First-principles data

hcp silver (space group #194); DFT (PBEsol); ρ 10.76 g/cm³; ⟨dNN⟩ 2.852 Å; cell parameter a 2.852 Å; unit cell dimension c 4.728 Å; average Ag-site bond length (12 nearest neighbors) 2.866 Å; vs expt.: a = 2.93, c = 4.79 Å (diffraction); Ag (cubic close-packed, Fm-3m): density = 10.5 g/cm³
VWO4 (space group #65), AFM, alternating (010) planes; DFT (PBE); ρ 7.631 g/cm³; ⟨dNN⟩ 1.967 Å
GeTiCSn (space group #25); DFT (PBE); ρ 5.320 g/cm³; ⟨dNN⟩ 2.220 Å; cell parameter a 3.455 Å; lattice constant b 3.466 Å; unit cell dimension c 6.548 Å; average Ti-site bond length (2 nearest neighbors) 2.020 Å
low quartz (silica); DFT (PBEsol); ρ 2.592 g/cm³; ⟨dNN⟩ 1.617 Å; cell parameter a 4.950 Å; unit cell dimension c 5.441 Å; minimum nearest-neighbour distance for Si 1.617 Å; vs expt.: density = 2.65 g/cm³ (β-quartz (low-temperature form, trigonal), 293 K), a = 4.91, c = 5.371 Å (α-quartz, polycrystal, natural mineral in ore, XRD Rietveld refinement)
BiSeCl (bismuth selenochloride) (space group #62), 4.5 GPa; DFT (PBE); ρ 6.830 g/cm³; ⟨dNN⟩ 2.836 Å; shortest center-to-vertex distance in the Bi coordination polyhedron 2.790 Å; longest Bi bond length in the first coordination shell 3.030 Å; relative volume change -24.78 %
TiN (space group F-43m); DFT (PBEsol); ρ 4.354 g/cm³; ⟨dNN⟩ 1.972 Å; cell parameter a 4.553 Å; minimum nearest-neighbour distance for Ti 1.972 Å; vs expt.: TiN (cubic, Fm-3m): density = 5.44 g/cm³ (theoretical density)
W4Te7S (space group #8); rev-vdW-DF2; ρ 9.337 g/cm³; ⟨dNN⟩ 2.656 Å; cell parameter a 28.71 Å; lattice constant b 3.487 Å; unit cell dimension c 6.032 Å; interaxial angle β in the conventional cell 102.0 °
VO2 (space group Pbca); DFT (PBEsol); ρ 4.599 g/cm³; ⟨dNN⟩ 1.830 Å; cell parameter a 5.050 Å; lattice constant b 8.927 Å; unit cell dimension c 5.314 Å; average V-site bond length (6 nearest neighbors) 1.917 Å; vs expt.: VO2 (P21/c): density = 4.654 g/cm³
AsGe2BiSe5 (space group #156); rev-vdW-DF2; ρ 6.133 g/cm³; ⟨dNN⟩ 2.715 Å; cell parameter a 3.945 Å; unit cell dimension c 16.55 Å; average As-site bond length (6 nearest neighbors) 2.761 Å
Au4NF (space group #215), 10 GPa; DFT (PBEsol); ρ 13.36 g/cm³; longest Au bond length in the first coordination shell 2.101 Å; relative volume change -8.299 %
HfTiO4 (hafnium titanate) (space group #115); DFT (PBEsol); ρ 7.846 g/cm³; ⟨dNN⟩ 1.977 Å; cell parameter a 3.467 Å; unit cell dimension c 5.113 Å; average Ti-site bond length (4 nearest neighbors) 1.953 Å; vs expt.: HfTiO4 (Pbcn): density = 7.21 g/cm³
SnAg2Br6 (space group #225); r2SCAN meta-GGA; ρ 5.019 g/cm³; ⟨dNN⟩ 2.816 Å; cell parameter a 10.25 Å; average Ag-site bond length (12 nearest neighbors) 3.624 Å